Compound; Space group; Case; Functional; Volume [Å³ per atom]; observed
Na₅LiSe₆; P-62m, hexagonal; at a pressure of 3 GPa; DFT-PBEsol; 22.1; -
LiCuS; F-43m, cubic; at a pressure of 4 GPa; PBEsol+U; 13.3; -
Ti₃PtSi₄; Pm, monoclinic; uniaxially strained by -1% along [001]; PET-OMat-S (machine-learned potential); 14.9; -
In5GaN6; P31m; +1% uniaxial strain along [1-100]; GFN1-xTB (tight binding); 16.6; -
Ca₂BiTaO₆; I4/m, tetragonal; at a pressure of 10 GPa; DFT-PBE; 13.5; -
ordered Ge₀.₅Si₀.₅C; P-6m2, hexagonal; biaxial ε∥ = +1.5%, (0001) plane; DFT (LDA); 14.7; -
Ba₂PbWO₆; I4/m, tetragonal; -; DFT-PBEsol; 15.9; -
Ba3SnTi2O9; Cmmm; -; DFT (r2SCAN); 13.2; -
Ti₄CoAlN₂; P-6m2, hexagonal; uniaxially strained by +3% along [0001]; DFT-PBEsol; 12.3; -
Cd₄SSeTe₂; Pm, monoclinic; biaxial ε∥ = +2.4%, (001) plane; optB88-vdW; 32.9; -
KNbO3; Pm-3m; -; DFT-PBE; 13.0; KNbO3 (P4mm): volume 12.98 Å³/atom (diffraction)
lead(II) zirconate; P4mm, tetragonal; -; PET-MAD-S 1.6 (machine-learned potential); 14.6; PbZrO3 (Pbam): volume 14.25 Å³/atom (300 K, diffraction)